DFT results

At the optB86b-vdW level, monoclinic InGeBi in Cm, monoclinic (constrained to the InGeSb lattice) shows a calculated bandgap of 0.00 eV.
According to v2-sregTM, hexagonal MoFe7 in P-6m2, hexagonal (remark: doubtful) has a calculated bandgap of 0.00 eV.
At the HSE level, tetragonal BaSrMnZn2As2O2 in I4mm, tetragonal (biaxially strained by +1% in the (001) plane) shows a calculated bandgap of 0.00 eV.
According to WC, GaSb-I has a calculated bandgap of 0.00 eV. In experiments on it, the band gap is 0.67 eV.